P3 Ru1 Si1 (P-31c) / r²SCAN / cell volume per atom 14.9 A^3/atom
L12 PdCu3 (Pm-3m) / GGA-PBEsol / cell volume per atom 12.2 A^3/atom; vs expt.: volume = 12.56 Å³/atom (diffraction)
Cu2 Hf1 Se3 (C2/m) / HSE / cell volume per atom 21.3 A^3/atom
Nb1 O6 Rb1 Sc2 (C2/m) / PBE0 / cell volume per atom 17.4 A^3/atom
B1 Hf1 In1 Ir6 (F-43m) / GGA-PBEsol / cell volume per atom 14.3 A^3/atom
O12 Rb2 Te1 W3 (P31c) / r²SCAN / cell volume per atom 15.7 A^3/atom; vs expt.: volume = 15.46 Å³/atom (diffraction)
Mg2 O4 Si1 (P-3m1) / r²SCAN / cell volume per atom 10.4 A^3/atom; vs expt.: Mg2 O4 Si1 (Pnma): volume = 10.37 Å³/atom (diffraction)
cubic TaC / r²SCAN / cell volume per atom 11.1 A^3/atom; vs expt.: volume = 11.04 Å³/atom (diffraction)
B2 Mg1 Ru1 Tc1 (Pmc21) / GGA-PBEsol / cell volume per atom 10.5 A^3/atom
Ag2 Li2 Pd1 (R-3m) / rev-vdW-DF2 / cell volume per atom 15.4 A^3/atom
Pb1 Sn1 Te2 (R-3m) / r2SCAN+rVV10 / cell volume per atom 33.0 A^3/atom
Na9Cu7O8 (Amm2) / r2SCAN+U / cell volume per atom 15.4 A^3/atom